distrontium iridium tetroxide (I4/mmm, no. 139)
functional: HISS
max. atomic spin moment ms: 0.583 μB
experiment: Sr2IrO4 (I41/acd): ordered moment = 0.208 μB (for Ir, at 4 K, by neutron diffraction, on a single crystal)

LiFeO3 (R-3)
functional: mBEEF
max. atomic spin moment ms: 2.362 μB

ordered Zr0.75Ti0.25O2 (P-43m, no. 215), Nb_Ti defect, 1 in 4
functional: r2SCAN+D3(BJ)
remark: doubtful: the run may have ended in a false, metastable or unconverged electronic or spin state
max. atomic spin moment ms: 0.495 μB

BaAlSnH (P3m1), neutral Ba vacancy, 36-atom cell
functional: mBJ
max. atomic spin moment ms: 0.000 μB

(110) Cs2NaCrF6 surface (Fm-3m, no. 225), 6.1 Å film
functional: r2SCAN
max. atomic spin moment ms: 2.509 μB

SrLa2RuO6 (R-3, no. 148)
functional: PBEsol
max. atomic spin moment ms: 1.233 μB

ordered In0.375Al0.625N (Cm, no. 8), Mg_Al defect (site 4 of 5), 1 in 10
functional: HLE17
max. atomic spin moment ms: 0.181 μB

MnSnS4 (P2/m, no. 10), nanosheet, 1 layer
functional: HSE06
max. atomic spin moment ms: 3.559 μB

CrSiTe3 (R-3), sheet, 1 layer
functional: rSCAN
max. atomic spin moment ms: 3.312 μB

(010) CoCu7 surface (P21/m, no. 11), 6.2 Å film
functional: PBEsol
remark: doubtful: the result may have an error that comes from the set-up or the analysis
max. atomic spin moment ms: 1.694 μB

(10-10) CmCl3 surface (P63/m, no. 176), 19.1 Å film
functional: BEEF-vdW
max. atomic spin moment ms: 6.691 μB

RbVOBr4 (C2, no. 5), neutral H_i defect, 28-atom cell
functional: r2SCAN+D3(BJ)
remark: doubtful: differences from other cells or methods may come from unequal k-meshes, smearings or other settings
max. atomic spin moment ms: 0.834 μB

TiAl2Br8 (C2/c, no. 15)
functional: r2SCAN+D3(BJ)
max. atomic spin moment ms: 1.690 μB

(101) ReCr2O6 surface (P42/mnm, no. 136), 8.0 Å film
functional: r2SCAN
max. atomic spin moment ms: 2.496 μB

Cs2NiP2S6 (P21/c, no. 14)
functional: vdW-DF2
max. atomic spin moment ms: 1.255 μB

La3Mn2Sb3O14 (R-3m)
functional: PBEsol
max. atomic spin moment ms: 4.226 μB

Sc2Co12P7 (P-6)
functional: r2SCAN
max. atomic spin moment ms: 1.069 μB

UVMoO6 (Cm, no. 8)
functional: mTASK
max. atomic spin moment ms: 1.867 μB

(0001) MnNi3 surface (P63/mmc, no. 194), 4.0 Å film
functional: AM05
max. atomic spin moment ms: 3.652 μB

KOsF6 (R-3), (11-20) surface, 7.5 Å film
functional: HSE06
max. atomic spin moment ms: 1.485 μB

OsHBrCl5 (Cm, no. 8)
functional: r2SCAN+D3(BJ)
max. atomic spin moment ms: 1.984 μB
excess enthalpy over a mechanical mixture of C2/m OsHBr6 and C2/m OsHCl6: -4.782 meV/atom

(11-20) TaTi2O6 surface (P-31m, no. 162), 9.9 Å film
functional: HSE12s
max. atomic spin moment ms: 0.726 μB

wolframite-type FeVO4 (P2/c), (001) surface, 4.8 Å film
functional: PBEsol+U
remark: not the ground state
max. atomic spin moment ms: 4.141 μB

α-PbO2-type SnO₂, rhenium-for-tin substitution, 1 out of 8
functional: r2SCAN+D3(BJ)
remark: doubtful: differences from other cells or methods may come from unequal k-meshes, smearings or other settings
max. atomic spin moment ms: 1.740 μB